Simulation summary

niobium oxide (NbO2) (I4_1/amd) by PET-OMAD-S (machine-learned potential) → atomic volume 11.7 Å^3/atom; vs observed: NbO2 (I41/a): volume 11.69 Å³/atom (diffraction)
ordered LiTa0.5Nb0.5O3 (R3), (0001) biaxial strain, ε = -0.75% by GGA-PBE → atomic volume 11.4 Å^3/atom
Mn (Fm-3m), at 4 gigapascals by GGA-PBE (remark: doubtful) → atomic volume 10.6 Å^3/atom; vs observed: Mn (I-43m) at ambient pressure: volume 12.21 Å³/atom (298 K, diffraction)
NiCoCu4Al6 intermetallic (P2/m) by DFT-LDA → atomic volume 12.6 Å^3/atom
luzonite-type In0.75Ga0.25As (P-43m), (001) biaxial strain, ε = -1.5% by GGA-PBEsol → atomic volume 26.4 Å^3/atom
Zn3S2Se (Cc) by DFT-LDA → atomic volume 19.4 Å^3/atom
gamma-CuBr by SevenNet-0 (machine-learned potential) → atomic volume 23.1 Å^3/atom; vs observed: volume 23.03 Å³/atom (diffraction)
In2GaAlO6 (R3) by GGA-PBE → atomic volume 11.2 Å^3/atom
ordered W0.25Mo0.75Se2 (P-6m2) by GFN1-xTB (tight binding) → atomic volume 19.7 Å^3/atom
SrZn2 (P6/mmm), at 3 GPa by GGA-PBEsol → atomic volume 22.4 Å^3/atom; vs observed: SrZn2 (Imma) at ambient pressure: volume 24.28 Å³/atom (diffraction)
TiMoN (I-4m2), +2% uniaxial strain along [001] by PET-MAD-S 1.6 (machine-learned potential) → atomic volume 12.1 Å^3/atom
Hf3Ge3Si6N16 (P1) by r²SCAN → atomic volume 12.3 Å^3/atom
ordered Cd0.5Zn0.5WO4 (P2), (010) biaxial strain, ε = +1.5% by GGA-PBEsol → atomic volume 11.9 Å^3/atom
PbSnSeTe (P4/mmm), -3% biaxial strain in the (001) plane by GGA-PBEsol → atomic volume 28.4 Å^3/atom
tetragonal perovskite SrZrO3 by r²SCAN → atomic volume 13.9 Å^3/atom; vs observed: SrZrO3 (Pnma): volume 13.79 Å³/atom (diffraction)
CsNaClI (R3m) by GGA-PBE → atomic volume 39.3 Å^3/atom
AuCu3Sn4 (C2) by r²SCAN → atomic volume 19.7 Å^3/atom
SrMnO3 (Pm-3m), at 4.5 GPa by DFT-LDA → atomic volume 10.4 Å^3/atom; vs observed: SrMnO3 (P63/mmc) at ambient pressure: volume 11.64 Å³/atom (diffraction)
ordered In0.4Al0.6N (R3m), (0001) biaxial strain, ε = +2% by GGA-PBEsol → atomic volume 12.8 Å^3/atom
In5N2P3 (Imm2), uniaxial [100] strain of -2.25% by GGA-PBEsol → atomic volume 20.6 Å^3/atom
CsPbIClBr (Pmmm) by DFT-LDA → atomic volume 39.8 Å^3/atom
zinc arsenide (Zn3As2) (Pn-3m), at 4 gigapascals by PET-OMat-S (machine-learned potential) → atomic volume 19.9 Å^3/atom; vs observed: Zn3As2 (Pn-3m) at ambient pressure: volume 19.61 Å³/atom (diffraction)
strontium hafnium oxide (SrHfO3) (Imma) by GGA-PBEsol → atomic volume 13.4 Å^3/atom
pyrochlore Lu2Zr2O7 (Fd-3m) by GGA-PBEsol → atomic volume 12.6 Å^3/atom